First-principles data

trigonal GaAl<sub>2</sub>As<sub>3</sub> (P3m1, trigonal)
functional: GGA-PBEsol
a: 4.022 angstrom
lattice parameter c: 9.846 angstrom

CuAl2Se4 (P-42m), P substituting for Se, 1 in 16
functional: r²SCAN
a: 5.258 angstrom
lattice parameter c: 5.926 angstrom
average of the 3 shortest interatomic distances from the doping site: 2.350 angstrom
relative change in volume per atom: 0.034 %

BiAt (C2/m), Pb substituting for Bi (5-fold site), 1 in 12
functional: r2SCAN+D3(BJ)
a: 15.03 angstrom
b-axis lattice constant: 4.429 angstrom
lattice parameter c: 10.80 angstrom
average of the 5 shortest interatomic distances from the doping site: 3.256 angstrom
relative change in volume per atom: -0.726 %

wurtz-kesterite copper zinc silicon sulfide
functional: HSE
a: 6.147 angstrom
b-axis lattice constant: 6.415 angstrom
lattice parameter c: 9.653 angstrom
lab value: a = 6.134 Å (synchrotron powder X-ray diffraction, on the paper's own axes)

hexagonal TaMoSi (P-62m, hexagonal), manganese substitutional on molybdenum, 1 in 9
functional: r²SCAN
a: 6.867 angstrom
lattice parameter c: 3.310 angstrom
average of the 4 shortest interatomic distances from the doping site: 2.434 angstrom
relative change in volume per atom: -1.304 %

Zr2NbPt9 (P4/mmm)
functional: r²SCAN
a: 3.998 angstrom
lattice parameter c: 12.07 angstrom

tetragonal Mg<sub>3</sub>ZnIn<sub>2</sub> (P4/mmm, tetragonal)
functional: r²SCAN
a: 3.148 angstrom
lattice parameter c: 12.67 angstrom

tetragonal V<sub>2</sub>Ir<sub>9</sub>Zn (P4/mmm, tetragonal), chromium substitutional on vanadium, 1 in 8
functional: r²SCAN
a: 3.817 angstrom
lattice parameter c: 11.45 angstrom
average of the 12 shortest interatomic distances from the doping site: 2.670 angstrom
relative change in volume per atom: -0.162 %

tetragonal Mg<sub>3</sub>La<sub>4</sub>Zn (P4/mmm, tetragonal)
functional: r²SCAN
a: 3.900 angstrom
lattice parameter c: 15.89 angstrom

CaMn<sub>2</sub>NP, (100)-cut slab, about 7 Å thick (on the ordered crystal's own axes)
functional: GGA-PBEsol
a: 6.743 angstrom
b-axis lattice constant: 10.29 angstrom
⟨d<sub>NN</sub>⟩: 1.997 angstrom
vertical distance between the top and bottom atoms: 5.393 angstrom

monoclinic CdSnAsSb (Cc, monoclinic), zinc substitutional on cadmium, 1 in 8
functional: r²SCAN
a: 8.948 angstrom
b-axis lattice constant: 8.959 angstrom
lattice parameter c: 7.613 angstrom
average of the 4 shortest interatomic distances from the doping site: 2.599 angstrom
relative change in volume per atom: -1.306 %

trigonal TiCo<sub>2</sub>NiSi<sub>5</sub> (P3m1, trigonal)
functional: r²SCAN
a: 3.817 angstrom
lattice parameter c: 9.403 angstrom